First-principles data

compound	space group	case	functional	result	measured
rubidium bisulfide (RbSH)	P2<sub>1</sub>/m	-	r2SCAN+rVV10	net moment 0.00 μB per atom	-
BaCaPb	Pnma	-	r2SCAN+rVV10	net moment 0.00 μB per atom	-
zinc orthosilicate-IV	-	-	r2SCAN, for its lowest face	surface energy 0.72 J/m²; ionisation energy of the face 7.50 eV	-
strontium pentafluoroaluminate (SrAlF<sub>5</sub>)	P2<sub>1</sub>/c	-	DFT-r2SCAN	elongation of the equilibrium shape 1.3; flatness of the equilibrium shape 1.27; share of the equilibrium shape on its main form of face 41 %; mean surface energy of the equilibrium shape 0.489 J/m²; formation energy of a 5 nm particle -3.999 eV per atom; sphericity of the equilibrium shape 0.81	-
double perovskite Ba<sub>2</sub>MgMoO<sub>6</sub>	-	-	r2SCAN+U	calculated least direct gap 2.60 eV	band gap = 2.7 eV (powder, diffuse reflectance)
PtSnSe	P2<sub>1</sub>3	-	a search for surface states (r2SCAN)	calculated reach of empty surface states into the gap 0.03 eV; calculated reach of filled surface states into the gap 0.08 eV; calculated part of the gap that surface states fill 0.11 eV	-
alpha-gallium germanium telluride	-	-	DFT-r2SCAN	bulk modulus 24 GPa	-
LiCo<sub>2</sub>Ga	Fm-3m	spin polarization neglected	DFT-r2SCAN	calculated band gap 0.00 eV	-